{"formula": "Na2LaScTe4", "sg": "P2/m", "xc": "DFT-PBEsol", "remark": "doubtful", "one-third of the trace of the high-frequency dielectric tensor": 8.379, "directionally averaged long-wavelength refractive index": 2.895}
{"formula": "Sr3Ti2HfO9", "sg": "P-3m1", "xc": "MACE-MPA-0 (machine-learned potential)", "C44 [GPa]": 105.4, "ν_H": 0.249, "longitudinal wave velocity of the polycrystalline aggregate [km s⁻¹]": 7.177, "polycrystalline transverse sound velocity [km s⁻¹]": 4.149, "elastic Debye temperature θ_D [K]": 584.8}
{"formula": "WOCl4", "sg": "I4", "case": "-1% biaxial strain in the (001) plane", "xc": "r2SCAN+rVV10", "minimum optical phonon frequency ω_min at the Γ point (imaginary modes negative) [cm-1]": 91.09}
{"formula": "LaSc3", "sg": "Cmmm", "xc": "DFT-HSE06", "calculated band gap E_g [eV]": 0.0}
{"formula": "TaNbTiSi6", "sg": "P2", "xc": "r2SCAN+SOC", "formation energy from the elements [eV/atom]": -0.5}
{"formula": "Ba3Sc2O6", "sg": "I4/mmm", "xc": "DFT-r2SCAN", "minimum optical phonon frequency ω_min at the Γ point (imaginary modes negative) [cm-1]": 68.33, "Tr(κ_L)/3 at 300 K [W/mK]": 4.421, "phonon thermal conductivity perpendicular to the c-axis at 300 K [W/mK]": 4.994, "lattice thermal conductivity in the c direction at 300 K [W/mK]": 3.276, "κ_l,avg (300 K, no isotope scattering) [W/mK]": 4.429}
{"formula": "HfNbVN3", "sg": "Cm", "xc": "HSE12s", "calculated band gap E_g [eV]": 0.0}
{"formula": "Mg3Te2Se", "sg": "Immm", "xc": "SevenNet-0 (machine-learned potential)", "volume per atom [Å^3/atom]": 25}
{"formula": "LaAuAs", "sg": "P3m1", "xc": "vdW-DF-C09", "formation energy from the elements [eV/atom]": -1.0}
{"formula": "NaBiF6", "sg": "P312", "measured": "NaBiF6 (R-3): volume = 16.36 Å³/atom (diffraction)", "xc": "DFT-PBEsol", "volume per atom [Å^3/atom]": 16}
{"formula": "Hf2ZrGa3Al6", "sg": "Fmmm", "case": "external pressure of 6 GPa", "xc": "DFT-HSE06", "remark": "without LO-TO splitting", "highest Γ-point phonon frequency [cm-1]": 363}
{"formula": "CdNiSnSe4", "sg": "I-4", "xc": "SCAN+rVV10", "remark": "not the ground state", "formation energy from the elements [eV/atom]": -0.3}